DFT results

According to PBE, willemite-II silicon nitride (remark: without LO-TO splitting) has a highest-frequency Γ mode without LO–TO splitting of 906 cm⁻¹. When Si3N4 (P63/m) is measured, the highest zone-centre phonon is 1047 cm⁻¹ (Raman).
At the LDA level, a freestanding sheet of TiSnSSe3 (+2% uniaxial strain along a shortest lattice vector) (remark: without LO-TO splitting) shows a highest-frequency Γ mode without LO–TO splitting of 347 cm⁻¹.
At the PET-OMAD-S (machine-learned potential) level, cubic perovskite SrNbO3 (space group No. 221) (-0.5% uniaxial strain along [110]) (remark: without LO-TO splitting) shows a highest-frequency Γ mode without LO–TO splitting of 617 cm⁻¹.
According to MACE-MPA-0 (machine-learned potential), Ba10InAl10Sn (space group Pmm2) (remark: without LO-TO splitting) has a highest-frequency Γ mode without LO–TO splitting of 267 cm⁻¹.
According to MACE-MPA-0 (machine-learned potential), trigonal GaAlCO (space group No. 156) (+3.6% uniaxial strain along [0001]) (remark: doubtful: it relaxed to a cell whose proportions differ from the given one's by over 8%; without LO-TO splitting) has a highest-frequency Γ mode without LO–TO splitting of 652 cm⁻¹.
According to MACE-MPA-0 (machine-learned potential), monoclinic Fe2GaAs (space group No. 4) (remark: without LO-TO splitting) has a highest-frequency Γ mode without LO–TO splitting of 238 cm⁻¹.
At the PET-OMAD-S (machine-learned potential) level, tetragonal Ta3Mo (space group No. 123) (-0.75% biaxial strain in the (001) plane) (remark: without LO-TO splitting) shows a highest-frequency Γ mode without LO–TO splitting of 209 cm⁻¹.
At the PBE level, tetragonal Pb2HfSnO6 (space group No. 123) (remark: without LO-TO splitting) shows a highest-frequency Γ mode without LO–TO splitting of 713 cm⁻¹.
According to PBE, cubic Zn2Pb (space group No. 227) (remark: without LO-TO splitting) has a highest-frequency Γ mode without LO–TO splitting of 160 cm⁻¹.
At the rigid-ion Morse (force field) level, tetragonal Ca2ZrTiO6 (space group No. 99) (remark: without LO-TO splitting) shows a highest-frequency Γ mode without LO–TO splitting of 1015 cm⁻¹.
According to PET-MAD-S 1.6 (machine-learned potential), tetragonal SrPd2As2 (space group No. 139) (remark: without LO-TO splitting) has a highest-frequency Γ mode without LO–TO splitting of 192 cm⁻¹.
At the PBEsol level, tetragonal perovskite strontium hafnate (remark: without LO-TO splitting) shows a highest-frequency Γ mode without LO–TO splitting of 827 cm⁻¹.